{"formula": "ordered Si₂.₅Ge₀.₅C₂", "sg": "Cm", "case": "neutral v_Si center (site 5 of 5), supercell of 30 atoms", "xc": "r2SCAN", "average outward displacement of the defect's nearest neighbors [Å]": 0.010, "maximum host-atom displacement [Å]": 1.869}
{"formula": "TiGeSi", "sg": "Fdd2", "case": "(110) surface, 10.6 Å film", "xc": "r2SCAN", "DOS within ~0.2 eV of E_F [states/eV per atom]": 0.441}
{"formula": "Zn3HgS4", "sg": "P-43m", "xc": "Stillinger-Weber (force field)", "E_mix (ref. ZnS and HgS, both F-43m) [meV per atom]": 9.134}
{"formula": "InAl₂BSb₄ (11-20)", "sg": "R3m", "case": "6.3 Å slab", "xc": "PBE", "WF [eV]": 4.38}
{"formula": "ordered Ta₀.₅Nb₀.₅N", "sg": "Pmma", "case": "neutral v_N center (next to 2 Nb and 4 Ta), 32 atoms per supercell, pure elements as reference", "xc": "PET-OMAD-S (machine-learned potential)", "E_f [eV]": 2.31}
{"formula": "Hf₂Ti₅N₇", "sg": "P-1", "case": "Sn_Ti center (site 3 of 3), 1-in-10 replacement", "xc": "PBEsol", "unit-cell parameter a [Å]": 3.085, "cell parameter along the b axis [Å]": 6.864, "c [Å]": 7.494, "doped-site bond distance d_avg, averaged over the 6 nearest neighbours [Å]": 2.190, "ΔV_atom/V_atom [%]": 2.538}
{"formula": "M'-type yttrium tantalate (010)", "case": "5.4 Å slab", "observed": "YTaO4 (P2/c): optical gap 5.1 eV (at an unstated temperature, from absorption and luminescence, on a powder)", "xc": "BLYP", "theoretical VBM–CBM gap [eV]": 4.69}
{"formula": "ordered Cd₀.₅Zn₀.₅Te (11-20)", "sg": "R3m", "case": "9.0 Å slab", "xc": "PBE+D3(BJ)", "surface energy σ [J/m2]": 0.42}
{"formula": "ordered Ga₀.₅Al₀.₅P₀.₅Sb₀.₅", "sg": "R3m", "case": "neutral v_Ga center, 28-atom supercell, -2.25% in-plane biaxial strain, (0001)-oriented in the ordered crystal's frame", "xc": "AM05", "DOS within ~0.4 eV of E_F [states/eV per atom]": 0.235}
{"formula": "ZrTiO4", "sg": "Pmma", "case": "(100) surface, 5.8 Å film", "xc": "PBE", "surface energy σ [J/m2]": 0.77}
{"formula": "PbSiGeSn", "sg": "Pmm2", "xc": "PW91", "remark": "doubtful: it includes the strain energy of another functional's geometry", "E_mix (ref. Si₂GeSn and Pb₂GeSn, both Pmm2) [meV per atom]": 86.73}
{"formula": "Sn₂PbSeTe₂ (11-20)", "sg": "P3m1", "case": "8.8 Å slab", "xc": "HSE06@PBE", "theoretical VBM–CBM gap [eV]": 0.98}
{"formula": "SRO (001)", "sg": "Pnma", "case": "11.2 Å slab", "xc": "r2SCAN", "net magnetization [μ_B/atom]": 0.40}
{"formula": "SnPbSeTe (100)", "sg": "P4/nmm", "case": "4.4 Å slab", "xc": "PBE", "remark": "doubtful: it includes the strain energy of another functional's geometry", "surface energy σ [J/m2]": 0.15}
{"formula": "TiSiC₂", "sg": "P3m1", "xc": "revPBE", "CBM effective mass [m_e]": 0.69}
{"formula": "Al₄C₂Si", "case": "(11-20) thin film, around 7 Å in thickness, indices relative to the ordered structure's axes", "xc": "PBEsol", "theoretical minimum direct energy gap [eV]": 0.555}